Computed values

tetragonal FePdCo2 in No. 139, +2.4% biaxial strain in the (001) plane
functional: DFT-LDA
total magnetic moment per atom: 1.58 μB/atom

VWSe4 in Cmmm, on the lattice of NbWSe4
functional: DFT-LDA
total magnetic moment per atom: 0.09 μB/atom

orthorhombic CrSBr in No. 59, at 2 GPa
functional: GGA-PBEsol
total magnetic moment per atom: 1.00 μB/atom
measured: CrSBr (orthorhombic layered van der Waals, Pmmn) at ambient pressure: saturation moment per atom = 0.9167 μB (single crystal, in a saturating field, magnetization)

monoclinic VPtTe4 in No. 10, -3% biaxial strain in the (001) plane
functional: r2SCAN+rVV10
total magnetic moment per atom: 0.31 μB/atom

tetragonal BaMnSb2 in No. 139, +2.4% biaxial strain in the (100) plane
functional: DFT-LDA
total magnetic moment per atom: 0.00 μB/atom

CoAgCu6 in P4/mmm, -1% biaxial strain in the (001) plane
functional: GGA-PBEsol
total magnetic moment per atom: 0.14 μB/atom

PtMn in P4/mmm, +3% shear strain between [100] and [001]
functional: DFT-LDA
total magnetic moment per atom: 0.00 μB/atom

triclinic MnAs3O9 in No. 2
functional: PBE+U
total magnetic moment per atom: 0.31 μB/atom

monoclinic CoZn2O3 in No. 8
functional: GGA-PBE
total magnetic moment per atom: 0.00 μB/atom

hexagonal Lu2CoGa3 in No. 194
functional: GGA-PBE
total magnetic moment per atom: 0.04 μB/atom

Pt2MnGa in Fm-3m
functional: GGA-PBE
total magnetic moment per atom: 1.04 μB/atom

CoNi2Cu4 in Imm2, +0.75% uniaxial strain along [010]
functional: GGA-PBE
total magnetic moment per atom: 0.32 μB/atom

trigonal Cu2CdSnO4 in No. 164, +1.5% biaxial strain in the (0001) plane
functional: r²SCAN
total magnetic moment per atom: 0.07 μB/atom

WC-type VC, -2% biaxial strain in the (0001) plane
functional: DFT-LDA
total magnetic moment per atom: 0.00 μB/atom

AlBiFe2O6 in R3
functional: PBE+U
total magnetic moment per atom: 0.00 μB/atom

orthorhombic Cu2MnSnS4 in No. 42
functional: WC
total magnetic moment per atom: 0.00 μB/atom
measured: Cu2MnSnS4 (I-42m): saturation moment per atom = 0.5875 μB (in a saturating field, 1.4 K, vibrating-sample magnetometry)